rhombohedral LiNiC2O6 (space group No. 148) by HSEsol => largest single-site spin moment (m_max) 1.439 Bohr magnetons
rhombohedral Fe3PO7 (space group No. 160), using the Ni3PO7 cell parameters by HSE06 => largest single-site spin moment (m_max) 4.241 Bohr magnetons [experiment: unstrained Fe3PO7 (rhombohedral, non-centrosymmetric, R3m): ordered moment = 4.3 μB (powder, for Fe)]
orthorhombic chromium phosphate (CrPO4) (space group No. 63), 15 GPa by r²SCAN0 => largest single-site spin moment (m_max) 2.880 Bohr magnetons [experiment: CrPO4 (β, CrVO4 type, Cmcm) at ambient pressure: ordered moment = 2.5 μB (for Cr, neutron diffraction)]
trigonal RbMgCrCl6 (space group No. 149), using the RbMgCrBr6 cell parameters by HSE06 => largest single-site spin moment (m_max) 2.995 Bohr magnetons
triclinic MnSnF6 (space group No. 2) by PBEsol+U => largest single-site spin moment (m_max) 4.642 Bohr magnetons
monoclinic Sc2VNiO6 (space group No. 14) by r²SCAN (remark: doubtful: two programs disagree under PBEsol) => largest single-site spin moment (m_max) 1.621 Bohr magnetons
Ag2Cu2O3 (space group I41/amd) by HSE06 (remark: doubtful) => largest single-site spin moment (m_max) 0.691 Bohr magnetons
monoclinic Ni2VPO7 (space group No. 8), UUD spin structure by ωB97X => largest single-site spin moment (m_max) 1.741 Bohr magnetons, energy relative to the FM-initialized state 0.046 meV per Ni atom
tetragonal Li2MnCl4 (space group No. 82), spin-parallel state by PBEsol+SOC => largest single-site spin moment (m_max) 4.335 Bohr magnetons, maximum absolute site-resolved orbital moment m_orb 0.004 Bohr magnetons
tetragonal HfTiMoCo (space group No. 99) by LDA (remark: doubtful) => largest single-site spin moment (m_max) 0.000 Bohr magnetons
monoclinic Co2Pt (space group No. 12), ↑↓↑↓ spin order by LDA => largest single-site spin moment (m_max) 1.137 Bohr magnetons, energy referenced to the solution from a parallel initial spin alignment 270.5 meV per Co atom
rhombohedral Lu2CoCuO6 (space group No. 148), using the La2CoCuO6 cell parameters by GGA-PBEsol => largest single-site spin moment (m_max) 0.802 Bohr magnetons